Calculations on an aluminum dopant on a platinum site (Al_Pt) in L12 Pt3Ag (1 in every 24 substituted) with DFT (r2SCAN) yield a lattice constant a of 3.968 Å, a mean distance from the doped site to its 12 nearest neighbours of 2.768 Å and a change in volume per atom of -0.254 %.

With hybrid DFT (HSE06), we obtain for MgYSn2 [I-42m] a density of states within about 0.4 eV of the Fermi level of 0.210 states/eV per atom.

With DFT (PBEsol), we obtain for WB4 [Immm] a bulk modulus of 303 GPa. In the lab, WB4 (hexagonal hP10, P63/mmc) shows a bulk modulus of 262.5 GPa (single crystal, 295 K, single-crystal X-ray diffraction under pressure to 54 GPa).

Calculations on Co substituting for Mn in zinc-blende MnN [F-43m] (1 in 16) with DFT (PBEsol) yield a lattice constant a of 4.207 Å, a mean distance from the doped site to its 4 nearest neighbours of 1.863 Å and a change in volume per atom of 0.015 %.

Calculations on the TiRhSi (100) surface [Pnma] (film 12.4 angstroms in thickness) with DFT (r2SCAN) yield a calculated band gap of 0.00 eV.

With HSE12, we obtain for a neutral tungsten vacancy defect (v_W) in WRu4Al3 [I4/mmm] (calculated in a cell of 32 atoms) a density of states within about 0.4 eV of the Fermi level of 0.404 states/eV per atom.

With DFT (PBEsol), we obtain for a neutral chromium vacancy defect (v_Cr) in FrK2CrO4 [I-42m] (32-atom cell, chemical potentials of the pure elements) a formation energy of 9.72 eV.

Calculations on a neutral O interstitial in ScZr2InN [P4/mmm] (30-atom cell, from the pure elements) with vdW-DF-cx (remark: doubtful: it includes the strain energy of another functional's geometry) yield a formation energy of -4.44 eV.

With DFT (r2SCAN), we obtain for NaBTiO4 [I-4] (remark: doubtful) a hole mass (harmonic mean over directions) of 3.577 m_e.

Calculations on an aluminum dopant on a tin site (Al_Sn) in LaPt3Sn [P2] (1 in every 6 substituted) with hybrid DFT (HSE06) yield a density of states within about 0.4 eV of the Fermi level of 0.346 states/eV per atom.

Calculations on a copper dopant on a zinc site (Cu_Zn) in Ti3Zn2O [P4132] (1 in every 8 substituted) with MACE-MPA-0 (machine-learned potential) yield a substitution energy of 0.13 eV.

With DFT (r2SCAN), we obtain for the BaWN3 (010) surface [C2/m] (film 3.9 angstroms in thickness) a calculated smallest direct gap of 1.013 eV.

With DFT (PBEsol), we obtain for Ca2Pd6Ga [C2/m] an elastic Debye temperature of 273.3 K.

With DFT-LDA, we obtain for La4Ni3Pt3Mn2Si8 [C2] a magnetic moment of 0.24 μB/atom.

Calculations on Sc substituting for Ta (site 1 of 2) in Hf3Ta2NbC6 [P3m1] (1 in 6) with DFT (r2SCAN) yield a substitution energy of -0.65 eV.

With SevenNet-l3i5 (machine-learned potential), we obtain for Sc2Zn2O5 [P-3m1] a formation energy of -2.43 eV/atom.